Within r2SCANh, monoclinic magnesium metavanadate (MgV₂O₆) (C2/m) (-2.4% biaxial strain in the (010) plane) is found to have a volume of 12.3 Å³/atom. In experiments on unstrained MgV2O6 (C2/m), the volume is 11.28 Å³/atom (diffraction).

Within HISS+SOC, chalcopyrite copper indium telluride is found to have a calculated band gap of 1.04 eV. In the lab, CuInTe2 (I-42d) shows a band gap of 0.95 eV (chalcopyrite, 298 K).

VSi2 (Fm-3m) was studied in DFT-HSE06 (remark: doubtful: it includes the strain energy of another functional's geometry), where its energy of formation equals 0.27 eV/atom. Experiment gives VSi2 (P6222) a formation enthalpy of -30 kcal/mol (298 K).

Within DFT-PBEsol, Mg2HgZn3Te6 (P3m1) is found to have a lowest optical phonon at the zone centre (negative if imaginary) of 17.93 cm⁻¹.

Within LAK, trigonal F₆LiTlZr (P312) (+3% biaxial strain in the (0001) plane) is found to have a calculated band gap of 5.83 eV.

tetragonal ordered MgSe₀.₄Te₀.₆ (I4̄m2) was studied in r2SCAN+D4, where its lowest optical phonon at the zone centre (negative if imaginary) equals 42.04 cm⁻¹, its mean electronic relative permittivity equals 4.744, its long-wavelength refractive index (mean over directions) equals 2.178 and its birefringence (extraordinary less ordinary index) equals 0.003.

ZrNBr (R-3m) was studied in G0W0+BSE, where its binding energy of the lowest direct exciton equals 0.381 eV and its refractive index at 589 nm with excitons equals 2.572.

tetragonal LaNaOSe (P4/nmm) was studied in MS1, where its calculated band gap equals 3.43 eV.